## CuAl2-type CrSb$_2$, ferromagnetic order
DFT-LDA results
density of states N(E) averaged over approximately E$_F$ ± 0.4 eV: 0.723 states/eV per atom
spin polarisation near the Fermi level: 23.31 %
maximum local spin moment: 2.200 μB
experimental value: CrSb2 (marcasite, Pnnm): ordered moment = 1.94 μB (for Cr, neutron diffraction)

## MnAs (P6$_3$/mmc), from an initial WZ structure
DFT (PBEsol) results
remark: not the ground state
atomic volume: 18.8 Å³/atom
experimental value: MnAs (Pnma): volume = 16.73 Å³/atom (diffraction)